TaSe2 (space group Fmm2), +1% biaxial strain in the (010) plane
functional: optB88-vdW
calculated energy band gap: 0.00 eV
measured: unstrained TaSe2 (P63/mmc): band gap 0 eV (a metal, no gap)

monoclinic Ge5Sn (space group Cm), under 0.5 GPa pressure
functional: AM05
calculated energy band gap: 0.00 eV

cubic Cu4MgTi (space group F-43m)
functional: DFT-r2SCAN
calculated energy band gap: 0.00 eV

rhombohedral S4Se4Sn3W (space group R3m)
functional: DFT-HSE06
calculated energy band gap: 0.00 eV

tetragonal CuFSeSr (space group P4/nmm)
functional: RS-DDH
calculated energy band gap: 2.61 eV
measured: CuFSeSr (P4/nmm): optical gap 2.8 eV (at an unstated temperature, by optical transmission, on a film)

SrMgPt2Si2 (space group P-3m1)
functional: HSE12
calculated energy band gap: 0.00 eV

trigonal Al5CoNi4 (space group P3m1), under biaxial strain of -1.2% in the (0001) plane
functional: DFT-HSE06
calculated energy band gap: 0.00 eV

tetragonal Co6MoTa (space group I4mm)
functional: DFT-PBEsol
calculated energy band gap: 0.00 eV